Calculated properties

According to DFT (PBE), half-Heusler TiNiGe (F-43m) has a lowest optical phonon at the zone centre (negative if imaginary) of 235.1 cm⁻¹.
According to DFT (PBEsol), AlN (aluminum nitride) (uniaxial strain ∥ [1$\bar{1}$00]: -1.2%) has a shear modulus (Hill average) of 119.7 GPa, a Young's modulus (Hill average) of 301.0 GPa, an energy relative to the unstrained cell of 1.515 meV/atom, a uniaxial stress, positive in tension of -3.790 GPa and a Poisson's ratio (Hill average) of 0.258. Experimentally, unstrained AlN (P63mc) has a shear modulus of 126 GPa (ceramic, hot-pressed) and a Young's modulus of 310 GPa (ceramic, 99.8% purity). Experimentally, unstrained AlN (hexagonal, P63mc) has a Poisson's ratio of 0.25 (ceramic).
According to r2SCAN meta-GGA, ordered Ge$_{0.75}$Si$_{0.25}$ (P3m1, no. 156) ((0001)-plane biaxial strain: -1.5%) has a lattice constant a of 3.889 Å, a lattice constant c of 6.548 Å, a density of 4.762 g/cm³, a mean distance to the nearest neighbour of 2.397 Å, a shortest distance from Ge to its first shell of neighbours of 2.386 Å and a longest distance from Ge to its first shell of neighbours of 2.459 Å.
At the SevenNet-0 (machine-learned potential) level, BeMoO$_4$ (beryllium molybdate) (I$\bar{4}$, no. 82) shows a shear modulus (Hill average) of 22.86 GPa, a Young's modulus (Hill average) of 62.12 GPa, an elastic constant C11 of 107.9 GPa, an elastic constant C12 of 48.74 GPa, an elastic constant C13 of 62.88 GPa and an elastic constant C33 of 94.12 GPa.
According to PET-MAD-S 1.6 (machine-learned potential), TiTaGe$_2$ (P4mm, no. 99) has a bulk modulus of 128 GPa.
According to r2SCAN meta-GGA, In (indium) (Cmce, no. 64) has a volume of 29 Å³ per atom. Measurements on In (I4/mmm) find a volume of 26.14 Å³/atom (diffraction).
At the PBE+D3 level, Cu (copper) shows a volume of 11 Å³ per atom. Experimentally, it has a volume of 11.81 Å³/atom (diffraction).
At the r2SCAN meta-GGA level, β-lithium aluminide (uniaxial strain ∥ [110]: +1%) shows a volume of 16 Å³ per atom.